PET-OMat-S (machine-learned potential) run on HfAgCu (P4/nmm) finished: formation energy per atom = -0.06 eV per atom
HSE06+BSE run on CsRb3C4N4 (Fmm2) finished: lowest direct exciton binding energy = 3.281 eV, optical gap (lowest bright exciton) = 3.740 eV, RI at 589 nm (incl. excitons) = 1.571
r2SCAN run on La₂AuSi₃ (P6̄m2, no. 187) finished: bulk resistivity at room temperature = 49.0 μΩ·cm
r2SCAN-L run on γ-magnesium orthogermanate, uniaxial strain ε = +2.4% along [001] finished: strain-induced change in total energy = 2.702 meV atom⁻¹, stress along the uniaxial loading direction (positive for tension) = 5.088 GPa
PBEsol run on Y4GaN5 (C2/m) finished: average volume per atom = 13.5 Å3/atom
r2SCAN run on MnCu₂Ga (P4/mmm, no. 123) (remark: not the ground state) finished: total magnetic moment per atom = 0.90 μB/atom
r2SCAN+rVV10 run on MoSTe (P6̄m2, no. 187) finished: average volume per atom = 21.5 Å3/atom
HSE06 run on CoSnF₆ (R3̄, no. 148) finished: formation energy per atom = -2.60 eV per atom
WC run on K₂CdSiTe₄ (I4̄2m, no. 121), under +2.4% shear between [110] and [001] finished: calculated bandgap = 0.91 eV
HSE06 run on ZrW₂B₂ (I4/mmm, no. 139) finished: average DOS within approximately ±0.2 eV of the Fermi level = 0.263 states/eV per atom
PBEsol run on NbVN2 (Pmm2), 1 + 1 superlattice (remark: doubtful) finished: bulk resistivity at room temperature = 24.3 μΩ·cm
PET-OMAD-S (machine-learned potential) run on KTl₂TaSe₄ (I4̄2m, no. 121) finished: average volume per atom = 30.3 Å3/atom
AM05 run on CdSe (cadmium selenide) (P4₂/mnm, no. 136) finished: average volume per atom = 30.1 Å3/atom; vs experiment: CdSe (P63mc): volume 28.05 Å³/atom (diffraction)
r2SCAN+D3(BJ) run on PNO₂F₆ (C2/m, no. 12), P = 1 GPa finished: calculated bandgap = 4.24 eV
MACE-MPA-0 (machine-learned potential) run on HgZn₄Te₅ (R3m, no. 160), uniaxial strain ε = +1.5% along [11̄00] (remark: without LO-TO splitting) finished: highest-frequency Γ mode without LO–TO splitting = 177 cm⁻¹
PBEsol run on KSeO₂Cl (P2₁/m, no. 11) finished: bulk modulus K = 11 GPa